Computed values

AlGa2Rh4Y in R-3m, (10-10) slab, thickness t = 5.0 Å
functional: HSE12s
calculated energy gap: 0.0 eV

In2Ba2O5 in C2/m
functional: MACE-MPA-0 (machine-learned potential)
bulk modulus K: 68 GPa

NiRh8 in I4/mmm, (0 0 1) slab, thickness t = 5.6 Å
functional: HSE06
remark: doubtful: it includes the strain energy of another functional's geometry
specific surface energy: 2.5 J/m²

RuTiO4 in P21/c, (0 0 1) slab, thickness t = 4.9 Å
functional: PBEsol
D(E) averaged from about 0.2 eV below to about 0.2 eV above EF: 0.374 states/eV per atom

SnCuScSe2Te in Cmcm, Tl substitutional on Sn (Tl_{Sn}), 1 out of 6
functional: BEEF-vdW
remark: doubtful: it includes the strain energy of another functional's geometry
substitution energy: -0.4 eV

Au6GeBi2 in P-3, Mg substitutional on Bi (Mg_{Bi}), 1 out of 6
functional: PBEsol
substitution energy: -1.0 eV

FeCo2Ga in Fm-3m
functional: PBEsol
lattice constant a: 5.636 Å
ρ_calc: 9.030 g cm⁻³
⟨dNN⟩: 2.441 Å
minimum nearest-neighbour distance: 2.441 Å
expt.: a = 5.737 Å (L2_1)

NiPd2Co2 in R3m, (11-20) slab, thickness t = 3.9 Å
functional: HSE06
remark: doubtful: the run may have ended in a false, metastable or unconverged electronic or spin state
total magnetic moment per atom: 1.1 Bohr magnetons per atom

Ta3B2 in P4/mbm, Hf substitutional on Ta (Hf_{Ta}) (12-fold site), 1 out of 24
functional: vdW-DF3-opt1
remark: doubtful: it includes the strain energy of another functional's geometry
substitution energy: 0.7 eV

La3Pt3P2, (001) film, about 8 Å thick (on the ordered crystal's own axes), with Au for the outermost Pt
functional: PBEsol
work function φ: 3.9 eV

Rh12Zr3Sc in P4/mmm, neutral Rh monovacancy (V_{Rh}) (site 3 of 5), 32-atom supercell
functional: r2SCAN
mean outward NN displacement Δr around the defect: -0.024 Å
maximum host-atom displacement Δr_max: 0.042 Å

LaYAgZn in P4mm, Sr substituting for Y, 1 in 8
functional: GAM
D(E) averaged from about 0.4 eV below to about 0.4 eV above EF: 1.078 states/eV per atom

PtIr5Mo2 in Amm2
functional: LDA
calculated energy gap: 0.0 eV

scheelite-type VLuO4, Au substitutional on vanadium (Au_{V}), 1 out of 4
functional: SG4
calculated maximum bandgap in the neighbourhood of the Fermi energy: 1.104 eV
calculated ε(lowest unoccupied) − ε(highest occupied): 1.104 eV
expt.: undoped VLuO4 (I41/amd): band gap = 3.8 eV (single crystal)

MoSi2, slab model of the (001) surface, ~8 Å thick, outermost Si replaced by Al
functional: LDA
work function φ: 3.5 eV

InPS2Se2 in C2, (1 0 0) slab, thickness t = 8.8 Å
functional: PBEsol
IP: 5.9 eV

InSnRbCl6 in P312, (11-20) slab, thickness t = 10.6 Å
functional: HSE06
calculated lowest direct band-gap energy E_dir: 4.171 eV

Al3FeTi3Si2 in P31m, As substitutional on Si (As_{Si}), 1 out of 6
functional: PET-OMat-S (machine-learned potential)
substitution energy: 0.0 eV

SnPd6Sr2 in C2/m
functional: HSE06
calculated energy gap: 0.0 eV

V3Al in Cmmm, (010) surface, 6.4 Å film
functional: WC
remark: doubtful: it includes the strain energy of another functional's geometry
specific surface energy: 2.2 J/m²

BaHSI in P63mc, neutral H monovacancy (V_{H}), 32-atom supercell
functional: HSE06
calculated maximum bandgap in the neighbourhood of the Fermi energy: 2.834 eV
calculated ε(lowest unoccupied) − ε(highest occupied): 2.017 eV
total magnetic moment per cell: 1 Bohr magnetons

XA-type AlFeMn2
functional: PBEsol
remark: doubtful
lowest zone-centre optic mode frequency (negative when imaginary): 198.0 cm⁻¹

TiPt4S4Se6 in P3m1, neutral Ti interstitial, 45-atom cell
functional: rev-vdW-DF2
D(E) averaged from about 0.4 eV below to about 0.4 eV above EF: 0.411 states/eV per atom

MnV2Ti2 in I4/mmm
functional: MACE-MPA-0 (machine-learned potential)
VRH shear modulus G: 41.94 GPa
polycrystalline Young's modulus (Hill): 114.0 GPa
C11: 221.4 GPa
C12: 80.60 GPa
C13: 90.23 GPa
C33: 248.3 GPa

MgHg4SeTe4 in Imm2, (100) surface, 9.1 Å film
functional: AM05
electron affinity (EA): 4.1 eV

V3Mo in Fm-3m, (110) surface, 6.4 Å film
functional: HISS
D(E) averaged from about 0.2 eV below to about 0.2 eV above EF: 0.849 states/eV per atom

BaAl2S2Se2 in Cccm, P substituting for S, 1 in 8
functional: PBEsol
total magnetic moment per cell: 1 Bohr magnetons
maximum site-projected spin moment: 0.387 Bohr magnetons

MnV5Si2 in P-4m2, neutral vanadium monovacancy (v_{V}) (site 2 of 2), 32-atom supercell
functional: r2SCAN
remark: doubtful: the average over energy may be far from the value at the Fermi level itself, and can even change the other way
D(E) averaged from about 0.4 eV below to about 0.4 eV above EF: 0.746 states/eV per atom

filled skutterudite Fe4CaSb12, Cd substitutional on Sb (Cd_{Sb}), 1 out of 24
functional: PBEsol
D(E) averaged from about 0.4 eV below to about 0.4 eV above EF: 0.750 states/eV per atom
spin polarization near EF: -17.38 %
total magnetic moment per cell: 2.204 Bohr magnetons
maximum site-projected spin moment: 0.869 Bohr magnetons

Ni2GeO4 in Fd-3m
functional: r²SCAN0
calculated maximum bandgap in the neighbourhood of the Fermi energy: 4.996 eV
calculated ε(lowest unoccupied) − ε(highest occupied): 4.996 eV
maximum site-projected spin moment: 1.774 Bohr magnetons
expt.: ordered moment = 2.2 μB (spinel, for Ni, neutron diffraction)

ZrTi2CrN4 in P4/mmm, Hf substitutional on Zr (Hf_{Zr}), 1 out of 4
functional: PBEsol
D(E) averaged from about 0.4 eV below to about 0.4 eV above EF: 0.425 states/eV per atom
spin polarization near EF: 3.81 %
total magnetic moment per cell: 9.346 Bohr magnetons
maximum site-projected spin moment: 2.244 Bohr magnetons

zinc blende HgS, Zn substitutional on Hg (Zn_{Hg}), Zn doping level: 6.25%
functional: r²SCAN0
remark: doubtful: differences from other cells or methods may come from unequal k-meshes, smearings or other settings
calculated maximum bandgap in the neighbourhood of the Fermi energy: 1.339 eV
calculated ε(lowest unoccupied) − ε(highest occupied): 1.339 eV
expt.: HgS (F-43m): optical gap = 0.54 eV (film, absorption edge from transmission and reflection)